Formula, Symmetry, System, Theory, Remark, Result, experimental value
BaLuCuSe3, "Cmcm, #63", -, r2SCAN+rVV10, -, volume 25 Å³/atom, -
CrO2, I41/amd, -, r2SCAN+U, -, volume 10 Å³/atom, CrO2 (P42/mnm): volume 9.50 Å³/atom (diffraction)
YZrBO5, "C2/c, #15", -, PBE, -, volume 12 Å³/atom, -
NdOs2B2, "Fddd, #70", -, PBE, -, shear modulus 61 GPa; Young's modulus 166 GPa, -
KAg3Se2, C2/m, -, HSE06, -, calculated band gap 1.0 eV, -
RbBiFe2O5, "P2/c, #13", -, r2SCAN+rVV10, -, calculated least direct gap 2.47 eV, -
MoSiO5, P4/n, -, r2SCAN, -, magnetic moment 0.0 μB/atom, -
Ba3Mn5O8, "P1, #1", -, r2SCAN+U, -, density 5.15 g/cm³, -
LiLaB2O5, "C2221, #20", -, "PBEsol, at 300 K with vibrations", -, volume at 300 K with vibrations by PBEsol 11.13 Å³ per atom, -
K2Ra2V3F12, "R-3m, #166", -, r2SCAN+rVV10, the magnetic order is undecided, magnetic moment 0.2 μB/atom, -
Ra2PbMoO6, I4/m, -, r2SCAN, -, volume 17 Å³/atom, -
half-Heusler ZrRhBi, -, -, HSE06, -, calculated band gap 1.4 eV, -
MoSCl, "F-43m, #216", -, optB88-vdW, -, density 4.68 g/cm³, -
CsOsO4, "I41/a, #88", -, r2SCAN, -, density 4.96 g/cm³; energy above competing phases -16 meV/atom; cohesive energy 4.76 eV/atom, -
Mg2HfTiO6, "R3, #146", -, r2SCANh, -, calculated band gap 5.2 eV, -
K2TiOS2, "Cmc21, #36", NSP calculation, PBE, -, volume 28 Å³/atom, -
La2O2Te, "P-3m1, #164", -, PBE, -, formation energy -2.9 eV/atom, -
NiBeSi, Pnma, no spin, PBE, -, shear modulus 88 GPa; Young's modulus 225 GPa, -
Sr3FeRuO7, "I4mm, #107", -, r2SCAN+U, -, magnetic moment 0.0 μB/atom, -
Ca2Rh3As, R-3m, -, r2SCAN, -, formation energy -0.7 eV/atom, -
Cu2As2O7, C2/c, -, r2SCAN, -, density 4.67 g/cm³; energy above competing phases 1 meV/atom; cohesive energy 4.15 eV/atom, Cu2As2O7 (monoclinic): density 4.67 g/cm³
KCoS2, "I-4m2, #119", -, r2SCAN, -, volume 22 Å³/atom, -
calcite CaCO3, R-3c, -, HSE06, -, calculated band gap 7.1 eV, -
AlAcF6, "R-3m, #166", -, r2SCAN+rVV10, -, density 6.32 g/cm³; energy above competing phases -6 meV/atom; cohesive energy 5.89 eV/atom, -